Computed values

- HfTiGe2 (R-3m): TPSS volume 18.5 Å³/atom
- Au3Ag2 (C2/m), at 2 GPa: MACE-MPA-0 (machine-learned potential) volume 17.7 Å³/atom
- Pd4Cu (No. 69): r2SCAN meta-GGA volume 14.3 Å³/atom
- PbGeSTe (Cm): r2SCAN meta-GGA volume 28.2 Å³/atom
- half-Heusler TiPdGe: HSE06 hybrid DFT volume 17.1 Å³/atom; vs experiment: TiPdGe (P-62m): volume 15.52 Å³/atom (293 K, diffraction)
- GdAg2Si2 (No. 139): r2SCAN meta-GGA volume 18.6 Å³/atom
- BaMg2AgZn (No. 107): SevenNet-l3i5 (machine-learned potential) volume 26.6 Å³/atom
- LaGaCO (No. 166): SevenNet-l3i5+D3(BJ) (machine-learned potential) volume 15.4 Å³/atom
- Li2PdH6 (No. 225): PET-OMAD-S (machine-learned potential) volume 7.9 Å³/atom
- MgSc2Te4 (R-3m): r2SCAN+rVV10+SOC volume 28.9 Å³/atom
- Au2Al2Se3S (No. 6): r2SCAN+rVV10+SOC volume 24.5 Å³/atom
- Zr3SSe3Te2 (No. 156): r2SCAN+rVV10 volume 26.9 Å³/atom
- In2Al5As6Bi (R3m): PET-OMAD-S (machine-learned potential) volume 25.3 Å³/atom
- Ir4Ni (No. 166), -3% biaxial strain in the (0001) plane: PET-OMat-S (machine-learned potential) volume 13.3 Å³/atom
- BaRh2GaP (No. 42): PET-OMat-S (machine-learned potential) volume 21.3 Å³/atom
- CsKNa2C4 (No. 25): PET-OMat-S (machine-learned potential) volume 22.5 Å³/atom